Calculations on In5GaSb6 in #115 with PBEsol yield a volume of 34 Å³/atom.
With r2SCAN+SOC, we obtain for LuScInF7 in Amm2 a volume of 15 Å³/atom.
Calculations on Ba2La4SO7 in R3m (+4.5% biaxial strain in the (0001) plane) with BLYP yield a volume of 24 Å³/atom.
Calculations on PdTe (palladium monotelluride) in #166 with r2SCAN+rVV10 yield a volume of 23 Å³/atom. When PdTe (P63/mmc) is measured, the volume is 21.17 Å³/atom (diffraction).
Calculations on RbCeS2 in #166 with B1WC yield a volume of 29 Å³/atom. In experiments on RbCeS2 (R-3m), the volume is 29.77 Å³/atom (293 K, diffraction).
With optB88-vdW, we obtain for LiAgZnBr4 in #82 a volume of 28 Å³/atom.
With PBEsol, we obtain for BaPdZn2 in R-3m a volume of 23 Å³/atom.
With r²SCAN, we obtain for ordered CdS0.75Te0.25 in #8 (-1% strain applied along the [100] axis) a volume of 28 Å³/atom.
With PET-OMAD-S (machine-learned potential), we obtain for AgTlSSe in #24 a volume of 27 Å³/atom.
With r²SCAN, we obtain for Ca2O2Br3 in #12 a volume of 26 Å³/atom.
With rev-vdW-DF2, we obtain for MoRh2 in #71 a volume of 14 Å³/atom.
Calculations on ordered In0.2Ga0.8Sb in #44 with HSE06 yield a volume of 30 Å³/atom.